Simulation summary

Formula  Symmetry  experimental value  Theory  Cell volume per atom [A^3/atom]
RbNaPtF6  P312  -  r2SCAN  18.4
indium tantalum selenide In2Ta3Se6  P-6m2, No. 187  -  r²SCAN+rVV10  22.5
Ru-Zn-Sn compound Ru2ZnSn  Fm-3m, No. 225  -  r2SCAN  14.9
Ti2SiSb3  P-4m2, No. 115  -  r2SCAN  19.8
Ag2SbBS4  Pmn2_1, No. 31  -  r2SCAN  20.5
strontium zinc indium germanide SrZn2InGe  I4mm, No. 107  -  r2SCAN  22.1
B20 RhSi  -  RhSi (P21/c): volume = 13.04 Å³/atom (diffraction)  r2SCAN  12.8
Ca-La-Zn compound CaLa3Zn2  Pmc2_1, No. 26  -  r2SCAN  29.8